Simulation summary

With GW (G₀W₀@r2SCAN), we obtain for AgAlS₂ (#156) a calculated largest energy gap near the Fermi level of 2.842 eV and a calculated HOMO-LUMO energy gap ΔEHL of 2.842 eV. When AgAlS2 (chalcopyrite, I-42d) is measured, the band gap is 3.13 eV.
With TASK, we obtain for RbAlS₂ (#40) a calculated largest energy gap near the Fermi level of 5.963 eV and a calculated HOMO-LUMO energy gap ΔEHL of 5.963 eV.
Calculations on a Ba_Rb center in Rb₂AuBi (#63) (1 in 16) with hybrid DFT (HSE06) yield a calculated largest energy gap near the Fermi level of 1.200 eV and a calculated HOMO-LUMO energy gap ΔEHL of 0.000 eV.
With DFT (r2SCAN), we obtain for In2GaBP4 (Pm) a calculated largest energy gap near the Fermi level of 0.490 eV and a calculated HOMO-LUMO energy gap ΔEHL of 0.490 eV.
With DFT (LDA), we obtain for MgCd₃S₃Se (#1) a calculated largest energy gap near the Fermi level of 0.931 eV and a calculated HOMO-LUMO energy gap ΔEHL of 0.931 eV.
With hybrid DFT (HSE06), we obtain for a Te_P center (next to 2 P) in HgP₂ (#96) (1 in 32) a calculated largest energy gap near the Fermi level of 1.216 eV and a calculated HOMO-LUMO energy gap ΔEHL of 0.000 eV.
With hybrid DFT (HSE06), we obtain for a neutral Hg-on-S antisite in HgAl2S4 (I-4) (35-atom cell) a calculated largest energy gap near the Fermi level of 1.756 eV, a calculated HOMO-LUMO energy gap ΔEHL of 0.790 eV, a net spin magnetization integrated over the cell of 2 μB and a highest spin moment of any atom of 0.193 μB.
With HISS, we obtain for a Ge_Bi center in PbBiO₂Cl (#11) (1 in 8) a calculated largest energy gap near the Fermi level of 2.591 eV, a calculated HOMO-LUMO energy gap ΔEHL of 2.591 eV, a net spin magnetization integrated over the cell of 1 μB and a highest spin moment of any atom of 0.199 μB. As measured, PbBiO2Cl (alloy, I4/mmm) has a band gap of 2.4 eV (absorption edge in diffuse reflectance at ambient pressure).